Calculated properties

MgCd2Zn3S6 [P3m1, no. 156], -1% biaxial strain in the (11-20) plane / HSE06 / theoretical smallest valence-to-conduction band gap at the same k-point 2.592 eV / directionally averaged hole effective mass (harmonic mean) 0.644 m_0 / energy difference ΔE with respect to the unstrained lattice 1.778 meV per atom / average in-plane stress (tensile positive) -1.169 GPa
Na2AlGaTe4 [Pc, no. 7] / HSE06 / theoretical smallest valence-to-conduction band gap at the same k-point 2.577 eV
cubic CaSiO3 perovskite [Pm-3m], -1.5% uniaxial strain along [001] / LDA (VWN) / effective mass of electrons 0.40 m_0
V3O4Se2 [P3m1] / HSE06+D3(BJ) / total magnetic moment per atom 0.4 μ_B/atom
Ir4AgCu [Amm2] / BLYP / density of states within about 0.2 eV of the Fermi energy 1.218 states/eV per atom
In2GaAlN4 [Amm2, no. 38] / r²SCAN / atomic volume 13 Å3/atom
NbMoIr6 [P-6m2, no. 187], +2.4% uniaxial strain along [1-100] / PET-MAD-S 1.6 (machine-learned potential) / atomic volume 15 Å3/atom
U2RuGa8 [P4/mmm, no. 123], +2.4% uniaxial strain along [001], other dimensions held / PBEsol (remark: not the ground state; doubtful) / largest local spin magnetic moment μ_spin 1.654 Bohr magnetons
Fe4Co4PtNi [Amm2, no. 38] / LDA / density of states within about 0.2 eV of the Fermi energy 1.261 states/eV per atom / spin polarisation near the Fermi level -18.91 % / largest local spin magnetic moment μ_spin 2.605 Bohr magnetons
low cristobalite (SiO2), +2.25% shear strain between [001] and [100] / HSE06 / theoretical smallest valence-to-conduction band gap at the same k-point 7.395 eV / directionally averaged hole effective mass (harmonic mean) 1.661 m_0 / energy difference ΔE with respect to the unstrained lattice 1.835 meV per atom / shearing stress 1.770 GPa; vs lab value: unstrained SiO2 (P42/mnm): optical gap 8.75 eV (single crystal, 290 K, optical absorption threshold)
Ru3Ni [I4/mmm, no. 139], at 2 GPa / CHGNet 0.3.0 (machine-learned potential) / atomic volume 13 Å3/atom
C6H7FO3 [P1, no. 1], at 1 GPa / mBEEF / effective mass of electrons 2.17 m_0